First-principles data

crystal, symmetry, method, remark, average volume per atom [Å^3/atom], expt.
NbPtS4, P2/m, rVV10, -, 20.3, -
In₄Al₃N₇, Imm2, PET-OMAD-S (machine-learned potential), -, 13.1, -
Cd2SeTe, Pmc21, r²SCAN, -, 32.0, -
beta-BiFeO₃, Pnma, GGA-PBEsol, not the ground state; doubtful, 11.4, "BiFeO3 (R3c): volume 12.36 Å³/atom (296 K, diffraction)"
HfTi₃Cr₂Si₄, Amm2, SevenNet-0 (machine-learned potential), -, 14.8, -
CaPdCuZn, R3m, r²SCAN, -, 19.5, -
In2S3, Fddd, r²SCAN+D3(BJ)-ATM, -, 22.7, In2S3 (R-3c): volume 21.83 Å³/atom (diffraction)
HNiOCl, P6₃mc, SevenNet-0 (machine-learned potential), -, 13.3, -